DFT results

hexagonal Cu₃PAs in P6̄m2, under 4 GPa / PBEsol / lattice parameter a 3.740 Å / length of lattice vector c 6.673 Å / density 6.091 g cm⁻³ / mean nearest-neighbour (NN) spacing 2.220 Å / minimum distance from As to its nearest neighbors 2.458 Å / first-shell As bond distance (max.) 2.458 Å
sellaite (MgF₂) / PBEsol / lattice parameter a 4.625 Å / length of lattice vector c 3.055 Å / density 3.166 g cm⁻³ / mean nearest-neighbour (NN) spacing 1.984 Å / minimum distance from F to its nearest neighbors 1.984 Å / first-shell F bond distance (max.) 1.997 Å; vs measured: a = 4.621, c = 3.05 Å (sellaite, rutile type, 291 K, X-ray diffraction), density = 3.18 g/cm³ (sellaite)
Ti2RuFeO6 in R3, at 1.5 GPa / PBEsol / lattice parameter a 4.769 Å / length of lattice vector c 14.49 Å / density 6.088 g cm⁻³ / mean nearest-neighbour (NN) spacing 1.930 Å / minimum distance from Ti to its nearest neighbors 1.924 Å / first-shell Ti bond distance (max.) 2.054 Å
trigonal InB₂N₂Sb in P3m1, under 6 GPa / r²SCAN+D3(BJ) / lattice parameter a 2.761 Å / length of lattice vector c 10.42 Å / density 6.907 g cm⁻³ / mean nearest-neighbour (NN) spacing 1.858 Å / minimum distance from N to its nearest neighbors 1.607 Å / first-shell N bond distance (max.) 1.652 Å
monoclinic ordered Ge₀.₃Si₀.₇ in Cm, under biaxial strain of -1% in the (100) plane / PBE / lattice parameter a 13.03 Å / b-axis length 3.889 Å / length of lattice vector c 9.526 Å / density 3.260 g cm⁻³ / mean nearest-neighbour (NN) spacing 2.375 Å / minimum distance from Ge to its nearest neighbors 2.402 Å
hexagonal Sb₂Te, under biaxial strain of +0.5% in the (0001) plane / PBE+D3(BJ) / lattice parameter a 4.328 Å / length of lattice vector c 17.12 Å / density 6.658 g cm⁻³ / mean nearest-neighbour (NN) spacing 2.997 Å / minimum distance from Te to its nearest neighbors 3.018 Å / first-shell Te bond distance (max.) 3.397 Å; vs measured: unstrained Sb2Te (P-3m1): a = 4.25, c = 17.58 Å
monoclinic IrRh₂Al₃ in C2/m, under biaxial strain of -3.6% in the (001) plane / PBEsol / lattice parameter a 8.130 Å / b-axis length 5.736 Å / length of lattice vector c 6.806 Å / density 10.51 g cm⁻³ / mean nearest-neighbour (NN) spacing 2.487 Å / minimum distance from Rh to its nearest neighbors 2.487 Å
monoclinic GdSO₄Cl in P2₁/c / PBE+U / lattice parameter a 9.593 Å / b-axis length 6.621 Å / length of lattice vector c 6.911 Å / angle β between the conventional lattice vectors a and c 104.3 deg; vs measured: a = 9.437, b = 6.576, c = 6.801 Å (single crystal, single-crystal structure determination, on the paper's own axes)
tetragonal ordered Hf₀.₇₅Zr₀.₂₅O₂ in I4̄2m, under biaxial strain of +2% in the (001) plane / PBE / lattice parameter a 5.189 Å / length of lattice vector c 10.41 Å / density 8.943 g cm⁻³ / mean nearest-neighbour (NN) spacing 2.083 Å / minimum distance from O to its nearest neighbors 2.078 Å / first-shell O bond distance (max.) 2.101 Å
AuTlSe2 in I-4m2, -1% biaxial strain in the (001) plane / r2SCAN / lattice parameter a 3.739 Å / length of lattice vector c 14.71 Å / density 9.036 g cm⁻³ / mean nearest-neighbour (NN) spacing 2.716 Å / minimum distance from Se to its nearest neighbors 2.519 Å / first-shell Se bond distance (max.) 2.519 Å
orthorhombic ZnSiO₃ in Imm2, under biaxial strain of -1% in the (010) plane / PBEsol / lattice parameter a 2.724 Å / b-axis length 10.93 Å / length of lattice vector c 5.809 Å / density 5.432 g cm⁻³ / mean nearest-neighbour (NN) spacing 1.822 Å / minimum distance from O to its nearest neighbors 1.759 Å; vs measured: unstrained ZnSiO3 (amorphous): density = 3.86 g/cm³ (glass)
orthorhombic ordered W₀.₅Mo₀.₅ in Cmmm, under biaxial strain of +1% in the (010) plane / PBE / lattice parameter a 3.202 Å / b-axis length 4.452 Å / length of lattice vector c 4.537 Å / density 14.37 g cm⁻³ / mean nearest-neighbour (NN) spacing 2.742 Å / minimum distance from W to its nearest neighbors 2.742 Å